First-principles data

crystal & symmetry & system & method & result & observed \\
\hline
NaCl-type uranium monobismuthide & - & - & PBEsol & volume per atom 30 Å³/atom & volume = 32.22 Å³/atom (diffraction) \\
NaBa3SbO6 & R-3c & neutral Na-on-Sb antisite, 44-atom cell & DSH & calculated gap between the highest occupied and lowest unoccupied levels 2.544 eV; net μ_spin per cell 4 Bohr magnetons; maximum local spin moment 0.686 Bohr magnetons & - \\